DFT results

With r²SCAN, we obtain for PbSn₂Si (space group I4̄2d) (uniaxial strain ε = -1% along [110]) a cell volume per atom of 32 Å³/atom.
Calculations on Ba₄SbICl₄ (space group Cm) (uniaxial strain ε = +0.5% along [010]) with r²SCAN yield a longest Ba–neighbour distance in the first coordination sphere of 3.790 Å.
Calculations on NaBC (space group P6₃/mmc) ((0001) biaxial strain, ε = +3%) with PBEsol yield a strain-induced change in total energy of 27.81 meV atom⁻¹ and an average in-plane stress (σxx + σyy)/2 (tensile > 0) of 14.83 GPa.
Calculations on In₂Mg₆La (space group P4/mmm) with vdW-DF3-opt2 yield a bulk modulus B of 43 GPa.
Calculations on RbKScF5 (space group Pmmm) (on the lattice of RbKAlF5) with HSE06+BSE yield an Eb^exc of the direct-exciton ground state of 3.147 eV, a lowest bright exciton energy of 6.062 eV and a n_BSE(589 nm) of 1.520.
Calculations on AlGaO₃ (space group R3c) with r²SCAN yield a cell volume per atom of 9 Å³/atom.
Calculations on BaPbSe3 (space group C2/m) with r2SCAN-L yield a cell volume per atom of 35 Å³/atom.
With r²SCAN, we obtain for BaPtTe (space group P63/mmc) a formation enthalpy of -1.3 eV/atom.
Calculations on VTiHfN₃ (space group P3m1) ((0001) biaxial strain, ε = -1.6%) with r²SCAN yield a softest optical mode frequency at q = 0 (negative if unstable) of 139.5 1/cm.
With PBEsol, we obtain for Tl₂Y₂SSe₃ (space group P3m1) a formation enthalpy of -1.4 eV/atom.
Calculations on gallium orthovanadate (GaVO₄) (space group I4̄) with mBEEF yield a cell volume per atom of 20 Å³/atom.
Calculations on elemental manganese (Mn) (space group Pm3̄n) with optB88-vdW yield a density of states within about 0.4 eV of the Fermi energy of 1.693 states/eV per atom.
Calculations on Cd₄RbP₂As (space group P4/mmm) with HSE06 yield a formation enthalpy of -0.3 eV/atom.
With r²SCAN, we obtain for theta-tantalum(III) nitride ((101̄0) biaxial strain, ε = -1.5%) a c lattice constant of 2.841 Å, a density of 15.37 g/cm³, a mean distance to the closest neighbouring atom of 2.201 Å, a minimum first-shell coordination distance d_min of Ta of 2.201 Å, a longest Ta–neighbour distance in the first coordination sphere of 2.220 Å and a relative change in the (101̄0) interplanar spacing of 0.816 %. In experiments on unstrained TaN (P-6m2), a = 2.94, c = 2.89 Å (single crystal, single-crystal XRD). In experiments on unstrained TaN (phase not stated), the density is 13.7 g/cm³ (bulk).
With PBEsol, we obtain for Hf₂Ti₂CN₃ (space group Imm2) a bulk modulus B of 273 GPa.
Calculations on PdAu₃ (space group Pmm2) with r2SCAN+rVV10+SOC yield a formation enthalpy of -0.1 eV/atom. When PdAu3 (alloy, Fm-3m) is measured, the formation enthalpy is -32 kJ/mol (298 K, direct reaction calorimetry).
Calculations on GaZn₂Cu (space group P4/mmm) with PBEsol yield a formation enthalpy of 0.0 eV/atom.
Calculations on Al₅N₂PAs₂ (space group R3m) (at 2 GPa) with MS2 yield a calculated band gap Eg of 0.0 eV.
With GAM, we obtain for Ga₃AsSb₂ (space group P3m1) (at 2 GPa) a cell volume per atom of 28 Å³/atom.
Calculations on W₃NbSe₇Te (space group P3m1) with r2SCAN+D3(BJ) yield a lattice parameter a of 3.366 Å, a c lattice constant of 26.17 Å, a density of 8.568 g/cm³ and a mean distance to the closest neighbouring atom of 2.562 Å.
With PBEsol, we obtain for Al₂GaLa₂Ge (space group P6̄m2) ((0001) biaxial strain, ε = +1%) a cell volume per atom of 24 Å³/atom.
Calculations on Zn₂OS (space group I4̄2d) with vdW-DF2 yield a cell volume per atom of 17 Å³/atom.
With r²SCAN, we obtain for Rb₃FrTeSe (space group I2₁2₁2₁) a cell volume per atom of 50 Å³/atom.
With r²SCAN, we obtain for CoNiTa₄ (space group I422) (uniaxial strain ε = +1.5% along [001]) a cell volume per atom of 15 Å³/atom.
With PBEsol, we obtain for Mg2GeO4 (space group Fd-3m) (+1.5% uniaxial strain along [001]) a strain-induced change in total energy of 1.320 meV atom⁻¹ and a uniaxial tensile stress (negative in compression) of 3.154 GPa.
Calculations on In₃NiSr (space group Fmm2) with PBEsol yield a highest Γ-point phonon frequency of the simulation cell of 225.6 1/cm.
Calculations on Ni₄AuPdRh₂Ge₄ (space group I4mm) ((001) biaxial strain, ε = +0.8%) with r²SCAN yield a lattice parameter a of 5.132 Å, a c lattice constant of 12.35 Å, a density of 10.56 g/cm³, a mean distance to the closest neighbouring atom of 2.385 Å, a minimum first-shell coordination distance d_min of Ge of 2.344 Å and a longest Ge–neighbour distance in the first coordination sphere of 2.672 Å.
With HSE06, we obtain for GeSi₂ (space group I4̄m2) (uniaxial strain ε = -1.2% along [001]) a calculated min. direct gap of 1.002 eV.
With Stillinger-Weber (force field), we obtain for Hg₃Cd₂Te₅ (space group R3m) ((0001) biaxial strain, ε = -2%) a softest optical mode frequency at q = 0 (negative if unstable) of 23.51 1/cm.
With r²SCAN, we obtain for PtSnHfSe₃S₃ (space group P1) an orientationally averaged effective hole mass (harmonic average) of 0.554 mₑ.
Calculations on Zn₃CdTeSe₃ (space group Pm) with MACE-MPA-0 (machine-learned potential) yield a shear sound speed (polycrystalline) of 1.981 km/s and a Debye temperature ΘD from the average sound velocity of 220.9 K.
With PET-OMAD-S+D3(BJ) (machine-learned potential), we obtain for CdTiSeO6 (space group P312) (remark: without LO-TO splitting) a top zone-centre optical mode of 684 1/cm.